DFT results

[SCAN0] tetragonal Ba5Bi2OS (space group P4/mmm): computed VBM–CBM gap = 1.8 eV
[DD-r2SCANH] monoclinic ordered AgAlS0.5Te1.5 (space group C2): computed VBM–CBM gap = 2.5 eV
[BEEF-vdW] LaGa2Ge2 (space group P-3m1): computed VBM–CBM gap = 0.0 eV
[HSE] MoPt2-type VPt2: computed VBM–CBM gap = 0.0 eV
[HSE] tetragonal Mg-Ta-Rh compound MgTaRh2 (space group P4/mmm) (remark: doubtful: it relaxed to a cell whose proportions differ from the given one's by over 8%): computed VBM–CBM gap = 0.0 eV
[GGA-PBEsol] rhombohedral MgHfO3 (magnesium hafnium oxide) (space group R3c), at the lattice parameters of MgTiO3: computed VBM–CBM gap = 5.4 eV
[HSE] tetragonal Sn4Se5 (tin selenide) (space group I4/m), at the lattice parameters of Sn4S5: computed VBM–CBM gap = 0.0 eV
[optB86b-vdW] Mg2Cd2ZnTe5 (space group Imm2): computed VBM–CBM gap = 1.2 eV
[HSE] rhombohedral Li4CdN2 (lithium cadmium nitride) (space group R-3m): computed VBM–CBM gap = 1.4 eV
[r²SCAN] tetragonal BVO4 (space group I41/amd), at the lattice parameters of BTaO4: computed VBM–CBM gap = 0.9 eV
[HSE] orthorhombic Ag2Te (silver telluride) (space group P212121): computed VBM–CBM gap = 0.5 eV; vs experiment: Ag2Te (α, monoclinic, P21/c): band gap = 0.1 eV
[HSE] rhombohedral InAsSnS (space group R3m): computed VBM–CBM gap = 0.0 eV
[HSEsol] CuRh2Pt (space group I-4m2): computed VBM–CBM gap = 0.0 eV
[RS-DDH] AlSb (aluminum antimonide), uniaxial [110] strain of +2%, laterally clamped: computed VBM–CBM gap = 1.5 eV; vs experiment: unstrained AlSb (zincblende, F-43m): band gap = 1.65 eV
[HISS+SOC] tetragonal ordered ScNbSn0.25Ge0.75 (space group I4mm): computed VBM–CBM gap = 0.0 eV
[r²SCAN] W2GaC (space group R3m): computed VBM–CBM gap = 0.0 eV
[HSE] orthorhombic Pt-Sn compound PtSn4 (space group Ccce): computed VBM–CBM gap = 0.0 eV; vs experiment: band gap = 0 eV (orthorhombic PtSn4 type, metallic, no gap)
[r²SCAN] InAl2NAs2 (space group Imm2), -2.25% biaxial strain in the (100) plane, other dimensions held: computed VBM–CBM gap = 0.7 eV
[HSE] wurtzite InAs (space group P63mc), uniaxially strained by -1% along [11-20]: computed VBM–CBM gap = 0.4 eV; vs experiment: InAs (wurtzite, P63mc): band gap = 0.44 eV (nanostructure, 300 K, polarized photocurrent spectroscopy)
[HSE06+D3] trigonal ordered GaTe0.75Se0.25 (space group P3m1), +1.5% [0001]/[11-20] shear strain: computed VBM–CBM gap = 1.1 eV
[HSE] BaCaAuP (space group F-43m): computed VBM–CBM gap = 0.9 eV
[r²SCAN] CuRh4Ti5 (space group P4/mmm): computed VBM–CBM gap = 0.0 eV
[TM] orthorhombic ordered Sr0.5Ca0.5Rh2Sn2 (space group Cmmm), uniaxially strained by +3% along [001]: computed VBM–CBM gap = 0.0 eV
[HSE] Ge5Si3 (space group Cm), +1% biaxial strain in the (010) plane: computed VBM–CBM gap = 1.0 eV
[DD-RSH-CAM] Zr3S2Se4 (space group R3), +1% uniaxial strain along [0001]: computed VBM–CBM gap = 1.3 eV
[HSE] tetragonal YScV2O8 (yttrium scandium vanadium oxide) (space group I-4m2): computed VBM–CBM gap = 4.3 eV
[HSE] tetragonal Rh-Pd-Zn compound Rh2PdZn3 (space group P4/mmm), +1% biaxial strain parallel to (100): computed VBM–CBM gap = 0.0 eV
[HSE] rhombohedral Zr-Mo-Ir compound Zr2Mo3Ir (space group R-3m), +4.5% [11-20]/[1-100] shear strain: computed VBM–CBM gap = 0.0 eV
[MS2] Ga2AlPAs2 (space group I-4m2), at 0.5 GPa: computed VBM–CBM gap = 1.7 eV
[MS1] Rh3Mg2In (space group P-3m1): computed VBM–CBM gap = 0.0 eV
[HSE12] Sr2AgCuS4 (space group C2/m): computed VBM–CBM gap = 1.1 eV
[TM] tetragonal BaLaS2F (space group P4/nmm): computed VBM–CBM gap = 0.6 eV